According to LDA, B2 ZrRu (space group Pm-3m) has a D_calc of 9.714 g cm⁻³, a mean nearest-neighbour distance of 2.774 angstrom, a lattice constant a of 3.203 angstrom and a Zr-site bond length averaged over the 8 nearest neighbours of 2.774 angstrom. Experiment gives it a = 3.253 Å (diffraction).

According to GGA-PBEsol, P2TaNbO8 (space group Pm) has a D_calc of 4.930 g cm⁻³, a mean nearest-neighbour distance of 1.803 angstrom, a lattice constant a of 4.736 angstrom, a length of lattice vector b of 3.074 angstrom, a lattice parameter c of 10.73 angstrom and a conventional-cell β of 90.98 degrees.

According to LDA, zinc-blende MgSe (space group F-43m) has a D_calc of 3.388 g cm⁻³, a mean nearest-neighbour distance of 2.543 angstrom, a lattice constant a of 5.872 angstrom and a Mg-site bond length averaged over the 4 nearest neighbours of 2.543 angstrom. As measured, MgSe (rock salt, Fm-3m) has a density of 4.2 g/cm³.

According to GGA-PBEsol, yttrium aluminum oxide (Y3AlO6) (space group R3) has a D_calc of 5.188 g cm⁻³, a mean nearest-neighbour distance of 2.032 angstrom, a lattice constant a of 5.521 angstrom and an Y-site bond length averaged over the 6 nearest neighbours of 2.276 angstrom.

According to GGA-PBEsol, ordered KTa0.5Nb0.5O3 (space group P4/mmm) has a D_calc of 5.864 g cm⁻³, a mean nearest-neighbour distance of 2.157 angstrom, a lattice constant a of 3.988 angstrom and a lattice parameter c of 7.977 angstrom.

According to GGA-PBEsol, the Ir-Ru-Ni-Al compound IrRuNiAl3 (space group P3m1) has a D_calc of 9.361 g cm⁻³, a mean nearest-neighbour distance of 2.522 angstrom, a lattice constant a of 4.170 angstrom, a lattice parameter c of 5.100 angstrom and a Ru-site bond length averaged over the 8 nearest neighbours of 2.551 angstrom.

At the GGA-PBEsol level, ordered Sr0.5Ca0.5HfO3 (space group P4/mmm) shows a D_calc of 7.104 g cm⁻³, a mean nearest-neighbour distance of 2.203 angstrom, a lattice constant a of 4.079 angstrom, a lattice parameter c of 8.157 angstrom and a Hf-site bond length averaged over the 6 nearest neighbours of 2.039 angstrom.

According to r²SCAN, Y3GaN4 (space group R-3m) has a D_calc of 6.117 g cm⁻³, a mean nearest-neighbour distance of 2.353 angstrom, a lattice constant a of 3.383 angstrom, a lattice parameter c of 32.24 angstrom and a Ga-site bond length averaged over the 6 nearest neighbours of 2.267 angstrom.